DFT results

Task: estimate the PET-OMat-S (machine-learned potential) result for LiGa2Ge (P4/mmm).
Answer: bulk modulus 65 GPa

Q: What does r²SCAN give for Ag3TaSSe3 (R3m) (-0.75% biaxial strain in the (0001) plane) (remark: without LO-TO splitting)?
A: The highest zone-center phonon frequency is 384 cm⁻¹.

Q: What does TM give for La4PAsSb2 (P2/m) (-0.5% uniaxial strain along [001])?
A: The calculated band gap is 0.00 eV.

Q: What does MACE-MPA-0 (machine-learned potential) give for NbZr3C4 (Pmmm)?
A: The formation energy is -0.81 eV per atom.

Task: estimate the PET-OMat-S (machine-learned potential) result for ordered Ta0.5Nb0.5Mo2 (P-3m1).
Answer: shear modulus (Hill average) 84.48 GPa, Young's modulus (Hill average) 225.6 GPa, elastic constant C11 339.3 GPa, elastic constant C12 169.7 GPa, elastic constant C13 183.6 GPa and elastic constant C33 305.4 GPa

Q: What does rev-vdW-DF2 give for Cs3Rb2AuSb2 (R-3m)?
A: The mean electron effective mass is 0.18 electron masses.

Q: What does LDA give for Bi7SbO12 (P1) (remark: doubtful: it includes the strain energy of another functional's geometry)?
A: The energy of mixing from Bi2O3 and Sb2O3 in the Pccn structure is -2.047 meV/atom.

Task: estimate the HSE result for tetragonal perovskite SrRuO3 (I4/mcm) (+0.5% isotropic strain within the (110) plane).
Answer: volume 12.0 Å³ per atom
In the lab, unstrained SrRuO3 (Pnma) shows a volume of 12.08 Å³/atom (diffraction).

Q: What does GGA-PBEsol give for Cs2AuSb (Cmcm)?
A: The hole mass (harmonic mean over directions) is 1.049 m_e, the shear modulus (Hill average) is 4.87 GPa, the Young's modulus (Hill average) is 13.12 GPa, the Poisson's ratio (Hill average) is 0.347, the longitudinal speed of sound in a polycrystal is 1.856 km/s and the transverse speed of sound in a polycrystal is 0.899 km/s.

Task: estimate the GGA-PBEsol result for Sc2ZrN2 (Immm).
Answer: formation energy -1.66 eV per atom

Q: What does r²SCAN give for chalcopyrite CuInTe2?
A: The lattice constant a is 6.233 Å, the lattice constant c is 12.49 Å, the density is 5.937 g/cm³, the mean distance to the nearest neighbour is 2.645 Å, the shortest distance from In to its first shell of neighbours is 2.827 Å and the longest distance from In to its first shell of neighbours is 2.827 Å.
In the lab, CuInTe2 (I-42d) shows a = 6.195, c = 12.39 Å (chalcopyrite) and a density of 6.1 g/cm³ (chalcopyrite).

Task: estimate the MACE-MPA-0+D3(BJ) (machine-learned potential) result for NaCa2PO (P4/mmm).
Answer: formation energy -1.76 eV per atom